| formula | space group | theory | remark | result | observed |
|---|---|---|---|---|---|
| In4GeS4 | Pa-3 | HSE06 | - | calculated least direct gap 2.02 eV | - |
| CdMgPbO4 | P4122 | HSE06 | - | calculated least direct gap 2.17 eV | - |
| RbCu2TaTe4 | Ama2 | r2SCAN+rVV10 | - | calculated least direct gap 1.37 eV | - |
| WBa3N4 | Pbca | HSE06 | - | calculated least direct gap 2.93 eV; calculated band gap with spin-orbit coupling 2.92 eV | - |
| SnS | Pnma | HSE06+D3 | - | calculated least direct gap 1.21 eV; density 5.43 g/cm³; energy above competing phases -101 meV/atom | smallest direct gap = 1.3 eV (orthorhombic, approximate), density = 5.08 g/cm³ (orthorhombic) |
| BiF3 | Pnma | HSE06 | - | calculated least direct gap 6.27 eV | - |
| SnCrS3 | R-3 | HSE06 | - | calculated least direct gap 1.25 eV | - |
| Y2Ge2O7 | P-1 | HSE06 | - | calculated least direct gap 5.75 eV | - |
| Na2Mg(CO3)2 | R-3 | HSE06 | - | calculated least direct gap 6.68 eV | - |
| LaLiO2 | P21/c | r2SCAN | - | calculated least direct gap 4.51 eV | - |
| SnIn2ZnP4 | I-4 | HSE06 | - | calculated least direct gap 1.46 eV; calculated band gap with spin-orbit coupling 1.42 eV | - |
| GaZnAgSe3 | Cm | HSE06 | - | calculated least direct gap 1.14 eV; calculated band gap with spin-orbit coupling 1.09 eV | - |
| TaNdO4 | P2/c | HSE06 | 4f levels left out | calculated least direct gap 5.96 eV | - |
| CdGaSbS | R3m | HSE06+D3 | - | calculated least direct gap 0.97 eV; calculated band gap with spin-orbit coupling 0.74 eV; density 5.34 g/cm³; energy above competing phases 14 meV/atom | - |
| PuScO4 | R-3m | r2SCAN | - | calculated least direct gap 1.28 eV | - |
| CuEr3GeS7 | P63 | HSE06 | 4f levels left out | calculated least direct gap 2.76 eV; calculated band gap with spin-orbit coupling 2.75 eV | - |
| CdNa2SiO4 | I-42m | HSE06 | - | calculated least direct gap 4.50 eV | - |
| wurtzite BeO | P63mc | HSEsol | - | calculated least direct gap 9.68 eV; density 3.09 g/cm³ | band gap = 10.6 eV (wurtzite), density = 3.02 g/cm³ (wurtzite, ceramic, 298 K) |
| Cu2HfSe3 | C2/m | r2SCAN+rVV10 | - | calculated least direct gap 0.77 eV | - |
| AlCl3 | C2/m | r2SCAN | - | calculated least direct gap 6.03 eV | - |
| Ta4Sr3O12F2 | R-3m | HSE06 | - | calculated least direct gap 5.28 eV; density 6.87 g/cm³; energy above competing phases 18 meV/atom | - |
| SrTe2 | Pa-3 | HSE06 | - | calculated least direct gap 2.55 eV; calculated band gap with spin-orbit coupling 2.37 eV | - |
| Al2CuLiTe4 | I-4 | HSE06 | - | calculated least direct gap 2.63 eV; calculated band gap with spin-orbit coupling 2.40 eV | - |
| LiGe2N3 | Cmc21 | HSE06 | - | calculated least direct gap 4.30 eV; calculated band gap with spin-orbit coupling 4.30 eV | optical gap = 3.9 eV (at room temperature, by diffuse reflectance, on a powder), band gap = 4.16 eV |